## C10H4Cl2N4Se4 (#14)
HSE06+D3 results
volume per atom: 15 Å³ per atom

## indium scandium aluminum nitride InSc2Al4N7 (#160)
r²SCAN results
volume per atom: 12 Å³ per atom

## intermetallic Zr3Ni2Cu (#123)
EAM (force field) results
volume per atom: 16 Å³ per atom

## barium yttrium selenide BaY2Se3 (#164), C2/m order
PBEsol results
volume per atom: 26 Å³ per atom

## intermetallic Pt3Pd2In (#70)
PET-OMAD-S (machine-learned potential) results
volume per atom: 15 Å³ per atom

## CF4 (Fdd2)
HSE06+D3 results
volume per atom: 14 Å³ per atom
lab value: CF4 (C2/c): volume = 13.32 Å³/atom (diffraction)

## C5Ge3Si4 (#156)
r²SCAN results
volume per atom: 13 Å³ per atom

## vanadium titanium carbide V4TiC5 (#166)
r²SCAN+D3(BJ) results
volume per atom: 9 Å³ per atom

## epsilon-cobalt monosilicide, -3% biaxial strain in the (110) plane
GFN1-xTB (tight binding) results
volume per atom: 11 Å³ per atom

## TaNb2VO10 (Cm), at 2 GPa
PBEsol results
volume per atom: 13 Å³ per atom

## intermetallic Zr3Pd (#223)
HISS results
volume per atom: 21 Å³ per atom

## Fe3Pd3Ni2 (Pmmm)
EAM (force field) results
volume per atom: 13 Å³ per atom

## intermetallic ZrAuSn (#62)
PBEsol results
volume per atom: 20 Å³ per atom

## ordered Ga0.2Al0.8As0.2Sb0.8 (#44)
PBEsol results
volume per atom: 28 Å³ per atom

## Ta3As4 (I4/mmm)
r²SCAN results
volume per atom: 17 Å³ per atom

## intermetallic TiPdAl (#194)
optB88-vdW results
volume per atom: 15 Å³ per atom

## ruthenium titanium oxide RuTi2O6 (#149), +0.75% biaxial strain in the (0001) plane
r²SCAN results
volume per atom: 10 Å³ per atom

## potassium gallium phosphide K3GaP2 (#15)
PBEsol results
volume per atom: 36 Å³ per atom

## intermetallic Mg4RhPd2Ag (#166), +1% biaxial strain in the (0001) plane
PBEsol results
volume per atom: 16 Å³ per atom

## intermetallic Fe3Sn2 (#166), +3% biaxial strain in the (0001) plane
MACE-MPA-0 (machine-learned potential) results
volume per atom: 17 Å³ per atom

## VCoGe (P42/mmc)
r²SCAN results
volume per atom: 14 Å³ per atom

## intermetallic Pt5CoCu4Bi2 (#8)
PBEsol results
volume per atom: 15 Å³ per atom

## F6GaSb (#148)
SevenNet-0 (machine-learned potential) results
volume per atom: 16 Å³ per atom

## intermetallic Co4Ag3 (#166), +0.75% uniaxial strain along [11-20]
PBEsol results
volume per atom: 13 Å³ per atom

## V11Ir (Immm)
r²SCAN+rVV10 results
volume per atom: 13 Å³ per atom

## PoSe2 (#12)
rVV10 results
volume per atom: 30 Å³ per atom

## Al2BInN4 (#10)
MS0 results
volume per atom: 9 Å³ per atom

## LiFeS2 (I41/amd)
PBEsol results
volume per atom: 14 Å³ per atom

## vanadium molybdenum oxide V2MoO8 (#12), at 4 GPa
PBEsol results
volume per atom: 12 Å³ per atom
lab value: V2MoO8 (Cmm2) at ambient pressure: volume = 13.18 Å³/atom (diffraction)

## MnFeCo3Ni3 (C2/m)
SevenNet-l3i5 (machine-learned potential) results
volume per atom: 11 Å³ per atom

## HgPb2SSe2 (#36)
PBEsol results
volume per atom: 27 Å³ per atom

## TiPtGe (P4/nmm), +1.5% biaxial strain in the (001) plane
rMS-RPBEl results
volume per atom: 19 Å³ per atom